Simulation summary

[r2SCAN+rVV10] Ni5SiTe2 (I4/mmm): reflectance (450 nm) = 53 %, reflectance (550 nm) = 61 %, reflectance (633 nm) = 63 %, reflectance (650 nm) = 63 %
[r2SCAN meta-GGA] Co2VGa (P4/mmm): formation energy = -0.23 eV/atom [lab value: Co2VGa (Fm-3m): formation enthalpy -113.6 kJ/mol (powder, 298 K, high-temperature direct synthesis calorimetry)]
[r2SCAN+rVV10] Ba2N2Se (C2/c): energy above hull = 45 meV/atom, cohesive energy = 4.72 eV/atom, density = 4.98 g/cm³
[r2SCAN meta-GGA] Cm2GeMoO8 (I-4): effective density of valence states at 300 K = 1.7e+21 per cm³, distance to the next valence band of its spin = 0.01 eV, distance to the valence top of the other spin = 0.00 eV
[r2SCAN+rVV10] NaAuCl6 (C2/m): mean Bader basin volume (Na) = 9.1 Å³, mean Bader basin volume (Au) = 21.6 Å³, mean Bader basin volume (Cl) = 31.1 Å³
[HSE06 hybrid DFT] Na2PtTe2 (Cmc2_1): calculated least direct gap = 2.06 eV, calculated band gap with spin-orbit coupling = 1.36 eV, calculated least direct gap with spin-orbit coupling = 1.90 eV
[r2SCAN+rVV10] Ca4Sb2Te (I-42d): formation energy = -1.44 eV/atom
[r2SCAN meta-GGA] W3MoAl (C2/m): reflectance (450 nm) = 56 %, reflectance (550 nm) = 58 %, reflectance (633 nm) = 57 %, reflectance (650 nm) = 57 %
[r2SCAN meta-GGA] Ca3Zn2Si3 (Cmcm): absorption of a small sphere in water (400 to 700 nm) = 14 μm²/μm³, absorption of a small sphere in water (700 to 1350 nm) = 6.0 μm²/μm³
[r2SCAN meta-GGA] CaMg5Au6 (P2/m): colour CIELAB (L*) = 94, colour CIELAB (a*) = 0.00, colour CIELAB (b*) = 1, colour CIELAB (C*) = 1
[r2SCAN+rVV10 shifted to the HSE06 gap] C18H22CuN4O6 (P-1): onset of direct absorption at 1 per μm = 4.47 eV, calculated onset above band gap = 0.44 eV, onset of direct absorption at 10 per μm = 5.33 eV, direct absorption at 589 nm = 0.00 per μm, efficiency of an ideal solar cell 0.5 μm thick by direct absorption = 0.0 %
[r2SCAN shifted to the HSE06 gap] La4Zr3O12 (P-1): onset of direct absorption at 1 per μm = 5.69 eV, calculated onset above band gap = 0.22 eV, onset of direct absorption at 10 per μm = 6.04 eV, direct absorption at 589 nm = 0.00 per μm, efficiency of an ideal solar cell 0.5 μm thick by direct absorption = 0.0 %